Formula & Symmetry & System & Functional & Remark & Result & observed \\
\hline
Pt3Cu4 & R3m, No. 160 & - & DFT (LDA) & - & computed band gap 0.0 eV & - \\
Ni5In2 & Cccm, No. 66 & +3% (001) biaxial strain & DFT (r2SCAN) & - & maximum first-shell In–neighbour separation r_max 2.790 Å; strain along the (001) plane normal -2.487 % & - \\
PuGa & R-3m, No. 166 & - & DFT (LDA) & not the ground state; doubtful: it relaxed to a cell whose proportions differ from the given one's by over 8% & computed band gap 0.0 eV & - \\
MgNbOsAl & F-43m, No. 216 & - & PET-OMat-S (machine-learned potential) & - & formation energy per atom -0.3 eV/atom & - \\
Ti3Rh6In2Sn & Immm, No. 71 & - & hybrid DFT (HSE06) & - & electronic DOS in a window of about ±0.4 eV centered on the Fermi energy 0.279 states/eV per atom & - \\
Pb4Zn3Te7 & R3m, No. 160 & - & PET-OMat-S (machine-learned potential) & without LO-TO splitting & highest optical phonon frequency at Γ 161 cm-1 & - \\
C20H20S2 & P-1, No. 2 & - & rVV10 & - & computed band gap 2.5 eV & - \\
Pd3Si & Pm-3m, No. 221 & in the unit cell of Ni3Si & rev-vdW-DF2 & - & bulk modulus B_0 717 GPa & - \\
AuIn3P2Te2 & P-4m2, No. 115 & - & PET-MAD-S 1.6+D3(BJ) (machine-learned potential) & without LO-TO splitting & highest optical phonon frequency at Γ 306 cm-1 & - \\
Sn3Se4 & Pbam & - & MACE-MPA-0 (machine-learned potential) & doubtful: it relaxed to a cell whose proportions differ from the given one's by over 8% & volume per atom 31 Å³ per atom & - \\
KBa2BiO5 & Immm, No. 71 & - & SG4 & - & bulk modulus B_0 74 GPa & - \\
VAu6Cu & P4/mmm, No. 123 & - & rMS-RPBEl & - & electronic DOS in a window of about ±0.4 eV centered on the Fermi energy 0.639 states/eV per atom; maximum local spin moment 2.466 Bohr magnetons & - \\
Ni2CuIn4 & R-3m, No. 166 & - & hybrid DFT (HSE06) & - & electronic DOS in a window of about ±0.2 eV centered on the Fermi energy 0.400 states/eV per atom & - \\
Heusler MnCo2Ge & - & +2% (111) biaxial strain & HISS & doubtful & volume per atom 14 Å³ per atom & - \\
IrNiCu2 & C2/m & -1% biaxial strain in the (100) plane & r²SCAN+rVV10 & - & electronic DOS in a window of about ±0.2 eV centered on the Fermi energy 0.853 states/eV per atom; Fermi velocity averaged over the Fermi surface 3.186 10⁵ m/s & - \\
MnO & Cm, No. 8 & at 2 gigapascals & DFT (r2SCAN) & - & maximum first-shell O–neighbour separation r_max 2.025 Å; relative volume change -1.662 % & - \\
pyrite-type PdSe2 & - & [110], [001] shear strain component = +3.6% & DFT (r2SCAN) & - & energy relative to the unstrained structure 2.404 meV/atom; shear stress τ 1.030 GPa & - \\
CaCuAuSn2 & P-1, No. 2 & - & SOGGA & - & electronic DOS in a window of about ±0.4 eV centered on the Fermi energy 0.391 states/eV per atom & - \\
YPt2Ge2 & I4/mmm & - & DFT-PBEsol & - & electronic DOS in a window of about ±0.4 eV centered on the Fermi energy 0.555 states/eV per atom; maximum phonon frequency at Γ (simulation cell) 278.4 cm-1 & - \\
MgV2O4 & Fd-3m, No. 227 & in the unit cell of MgCo2O4 & MGGAC & - & electronic DOS in a window of about ±0.4 eV centered on the Fermi energy 0.457 states/eV per atom; spin polarization near the Fermi level 97.93 %; maximum local spin moment 1.828 Bohr magnetons & MgV2O4 (Fd-3m): ordered moment 0.47 μB (for V, the component along c, at a low temperature, by neutron diffraction, on a single crystal) \\
In2Sb2Al3As7 & R3m, No. 160 & - & WC & - & electronic DOS in a window of about ±0.4 eV centered on the Fermi energy 0.324 states/eV per atom & - \\
Ga3NAs2 & P3m1, No. 156 & - & DFT (r2SCAN) & - & lattice parameter a 3.758 Å; cell length c 18.48 Å; ρ 5.480 g/cm³; mean nearest-neighbor separation 2.206 Å & - \\
TiNi3Si2 & C2/m, No. 12 & - & DFT (r2SCAN) & - & mean first-shell distance at the Ti site 2.876 Å & - \\
NaBiTi2O6 & R3, No. 146 & -2.4% (0001) biaxial strain & DFT (r2SCAN) & - & direction-averaged hole mass m_h (harmonic mean) 2.221 m_e; energy relative to the unstrained structure 15.26 meV/atom; average in-plane stress (tensile positive) -8.634 GPa & - \\
WO3 & P6_322, No. 182 & - & DFT-PBEsol & doubtful: two programs disagree under PBEsol & onset of the high-absorption region (α ≥ 10/μm) 1.950 eV; optical reflectance for 589 nm light 38.22 %; optical constant n at 589 nm 4.039; extinction coefficient k at 193 nm 0.734 & WO3 (P21/c): refractive index 2.3 \\
NiFe & Pm-3m, No. 221 & - & DFT-PBEsol & - & electronic DOS in a window of about ±0.2 eV centered on the Fermi energy 1.569 states/eV per atom; Fermi velocity averaged over the Fermi surface 2.418 10⁵ m/s; spin polarization near the Fermi level -81.47 %; maximum local spin moment 2.691 Bohr magnetons & Fe0.5Ni0.5 (alloy, Fm-3m): ordered moment 2.6 μB (for Fe, neutron diffraction and magnetometry) \\
MgCrF5 & C2/c & spins 90° spiral & hybrid DFT (HSE06) & - & maximum local spin moment 2.849 Bohr magnetons; E − E(FM start) 0.954 meV per Cr atom & - \\
Mn3WO6 & R-3, No. 148 & -1% [11-20] uniaxial strain & LDA+U+SOC & not the ground state & computed band gap 1.3 eV & - \\
LuF3 & P63/mmc & - & hybrid DFT (HSE06) & - & ρ 8.599 g/cm³; mean nearest-neighbor separation 2.233 Å; lattice parameter a 3.886 Å; cell length c 6.851 Å; Lu-site bond length averaged over the 11 nearest neighbours 2.404 Å & LuF3 (Pnma): density 8.44 g/cm³ \\
Tl2GeBr3Cl2I & Cm, No. 8 & in the unit cell of Cs2GeBr3Cl2I & DFT-PBEsol & - & mean nearest-neighbor separation 2.638 Å; Tl-site bond length averaged over the 12 nearest neighbours 3.811 Å & - \\
ZrPt5Co2 & I4/mmm, No. 139 & antiferromagnetic order between adjacent (110) planes & hybrid DFT (HSE06) & - & volume per atom 15 Å³ per atom & - \\
CoCuInSb & P2/m & - & mBEEF & - & electronic DOS in a window of about ±0.2 eV centered on the Fermi energy 0.474 states/eV per atom & - \\